Calculated properties

ordered LiMg$_{0.5}$Zn$_{0.5}$Ag$_2$ (C2/m) | SevenNet-0 (machine-learned potential) | cell volume per atom 16.7 Å3/atom
TiMo2 (P21/m) | PET-OMat-S (machine-learned potential) | cell volume per atom 15.9 Å3/atom
ordered Sn$_{0.5}$Ge$_{0.5}$S$_{0.5}$Te$_{0.5}$ (R3m) | PET-OMAD-S (machine-learned potential) | cell volume per atom 25.1 Å3/atom
SrAg$_4$Sb$_2$ (strontium silver antimonide) (R-3m) | SevenNet-0 (machine-learned potential) | cell volume per atom 23.9 Å3/atom [expt.: volume = 23.19 Å³/atom (295 K, diffraction)]
tetradymite-type Bi$_2$Te$_2$Se | vdW-DF2 | cell volume per atom 38.2 Å3/atom
SnSiO4 (C2221) | MACE-MPA-0+D3(BJ) (machine-learned potential) | cell volume per atom 16.0 Å3/atom
zinc-blende GaSb (F-43m) | PBEsol+D3 | cell volume per atom 28.5 Å3/atom
In2AlPAs2 (Cm) | PET-MAD-S 1.6 (machine-learned potential) | cell volume per atom 25.5 Å3/atom
CdP$_2$SnS$_6$ (R-3) | rev-vdW-DF2 | cell volume per atom 23.1 Å3/atom
tetragonal BaTiO$_3$ | PBEsol+U (remark: doubtful) | cell volume per atom 12.8 Å3/atom [expt.: volume = 12.86 Å³/atom (diffraction)]
TiVO4 (Cmmm) | GGA-PBEsol | cell volume per atom 10.0 Å3/atom
tetragonal zircon BiVO4 (I41/amd) | SevenNet-0 (machine-learned potential) | cell volume per atom 14.9 Å3/atom [expt.: volume = 14.63 Å³/atom (diffraction)]
Ca$_2$VTaO$_6$ (calcium vanadium tantalum oxide) (P4/mmm) | GGA-PBE | cell volume per atom 12.3 Å3/atom
Al$_2$Ga$_4$P$_3$As$_3$ (P1) | PET-MAD-S 1.6 (machine-learned potential) | cell volume per atom 21.6 Å3/atom
NiAs-type NiTe | GGA-PBEsol | cell volume per atom 17.9 Å3/atom [expt.: volume = 18.45 Å³/atom (diffraction)]
ordered RuTe$_{1.25}$Se$_{0.75}$ (R3) | PET-OMat-S (machine-learned potential) | cell volume per atom 20.8 Å3/atom